crystal & space group & system & theory & calculated band gap [eV] & experiment \\
\hline
cubic SrTe & Pm-3m & using the BaTe cell parameters & HSE & 1.23 & unstrained SrTe (Fm-3m): smallest direct gap 3.6 eV (optical spectroscopy) \\
orthorhombic BaCu4As2 & Cmmm & +1.2% (100) biaxial strain & r2SCAN+SOC & 0.00 & - \\
hexagonal ScRhGa & P-6m2 & - & LAK & 0.00 & - \\
monoclinic ordered Ga0.5Al0.5N & Cm & uniaxial strain ε = +2.25% along [100] & mTASK & 4.09 & - \\
trigonal CdBeSeTe & P3m1 & - & revM06 & 2.82 & - \\
trigonal ordered Hf0.5Ti0.5SiC2 & P3m1 & - & vdW-DF-cx & 0.99 & - \\
monoclinic SbTe2 & C2/m & - & BEEF-vdW & 0.34 & - \\
tetragonal LiCaAs & P4/nmm & - & r²SCAN & 1.67 & - \\
MgP2 & I4122 & - & HLE17 & 2.20 & - \\
rhombohedral Cs3PS3 & R3m & +1.5% axial strain along [1-100] at fixed cross-section & DD-RSH-CAM & 4.31 & - \\
TlTeS & P1 & +0.75% biaxial strain in the (001) plane & rev-vdW-DF2 & 0.55 & - \\
cubic ordered Zn0.75Hg0.25Se & P-43m & - & SCAN0 & 2.40 & - \\
cubic ZrCu2Ge & Fm-3m & - & rMS-RPBEl & 0.00 & - \\
hexagonal LiO & - & +1.6% (0001) biaxial strain & DD-RSH-CAM & 7.03 & unstrained LiO (P63/mmc): optical gap 3.0 eV (powder, 295 K, UV/Vis diffuse reflectance) \\
monoclinic KAgZn3O4 & Cm & +1.6% (010) biaxial strain & r²SCAN & 0.69 & - \\
tetragonal ordered Mg0.2Zn0.8Se & I-4 & - & HSE & 2.65 & - \\
hexagonal Hf2CSb & P63/mmc & - & HISS & 0.00 & - \\
L10 TiAl & - & uniaxial strain ε = -2% along [001] & r2SCAN+rVV10 & 0.00 & unstrained TiAl (phase not stated): band gap 0 eV (metallic, no gap) \\
NbTi2RuN4 & P3m1 & - & SOGGA & 0.00 & - \\
rhombohedral Ti2VC2 & R-3m & - & MS1 & 0.00 & - \\
rhombohedral AgAuSn & R-3m & - & HSE & 0.00 & - \\
alpha-CuInSe2 & - & uniaxial strain ε = -0.8% along [110] & GGA-PBEsol & 0.00 & unstrained CuInSe2 (chalcopyrite, I-42d): band gap 1.02 eV (300 K) \\
Mg3Cu2Pb & P4/mmm & - & GGA-PBEsol & 0.00 & - \\
monoclinic GeTaSi2C3Sn & Cm & - & GGA-PBEsol & 0.00 & - \\
tetragonal ordered NiGa0.25Al0.75 & P4/mmm & - & HSE & 0.00 & - \\
orthorhombic Sc3Sb2Se & Immm & uniaxial strain ε = -3.6% along [100] & vdW-DF-cx & 0.00 & - \\
trigonal Sn3Ge4C & P3m1 & 3 GPa & HISS & 0.00 & - \\
monoclinic AgTaWMo & Pm & - & HSE & 0.00 & - \\
tetragonal ordered Mg0.25Hg0.75Te & P-4m2 & - & r²SCAN & 0.23 & - \\
HfSnO4 & Cmmm & -4.5% biaxial strain in the (001) plane & AM05 & 2.65 & - \\
trigonal Zr3S2Se4 & P-3m1 & - & HSE & 0.96 & - \\
orthorhombic ZrMoN2 & Pmmn & using the ZrTiN2 cell parameters & r²SCAN & 0.00 & - \\